BaAu2Te2 in I4/mmm by PBEsol → volume 27.2 Å3/atom
BaCu3B2 in P6/mmm by PBEsol (remark: without LO-TO splitting) → top zone-centre optical mode 444 cm⁻¹
Ag2GaBSe4 in I-4 by mBEEF → reciprocal of the direction-averaged inverse hole effective mass 0.780 m_0
La4IrIn3 in Pmm2 by MACE-MPA-0 (machine-learned potential) (remark: doubtful: it relaxed to a cell whose proportions differ from the given one's by over 8%) → heat of formation -0.52 eV/atom
low cristobalite (SiO2), -0.5% biaxial strain in the (001) plane by PBEsol → volume 14.8 Å3/atom [experiment: unstrained SiO2 (P41212): volume 14.11 Å³/atom (10 K, diffraction)]
Li2YSbTe4 in P2/m by PET-OMAD-S (machine-learned potential) → B_0 34 GPa
KSbTe2 in C2/c by DSH → calculated electronic band gap 1.71 eV
MgZnO2 in P4/mmm, +3% uniaxial strain along [110], other dimensions held by HSE06+BSE → real part of the complex refractive index at 589 nm with excitonic effects 2.061
chalcopyrite ZnGeP2 in I-42d, -0.5% biaxial strain in the (110) plane by SevenNet-0 (machine-learned potential) (remark: without LO-TO splitting) → top zone-centre optical mode 309 cm⁻¹ [experiment: unstrained ZnGeP2 (I-42d): highest zone-centre phonon 399 cm⁻¹ (optical phonon spectroscopy)]
ZrNI in P4/nmm by HSE06+D3(BJ) (remark: without LO-TO splitting) → top zone-centre optical mode 697 cm⁻¹
KLaTi2O6 in Imm2 by PBEsol → conduction-band effective mass 0.86 m_0
IrAl6Si2 in P-62m by MS-B86bl → heat of formation -0.27 eV/atom
LaScCu2O2Te2 in P4mm, on the lattice of LuScCu2O2Te2 by MS2 → calculated electronic band gap 0.68 eV
ordered Sc0.5Ga0.5N in R3m by HSE06 → calculated lowest direct bandgap 3.297 eV
TiPtSi in P6_3mc by r²SCAN → volume 15.4 Å3/atom
Pb7S3Se4 in R3m by PBEsol → softest optical mode frequency at q = 0 (negative if unstable) 25.48 cm⁻¹, directionally averaged lattice thermal conductivity κ_L at 300 K 1.433 W m-1 K-1, phonon thermal conductivity κ_ph in the plane normal to c at 300 K 1.413 W m-1 K-1, lattice thermal conductivity κ_L along c at 300 K 1.472 W m-1 K-1, lattice thermal conductivity (κ_xx + κ_yy + κ_zz)/3 at 300 K with one isotope per element 1.435 W m-1 K-1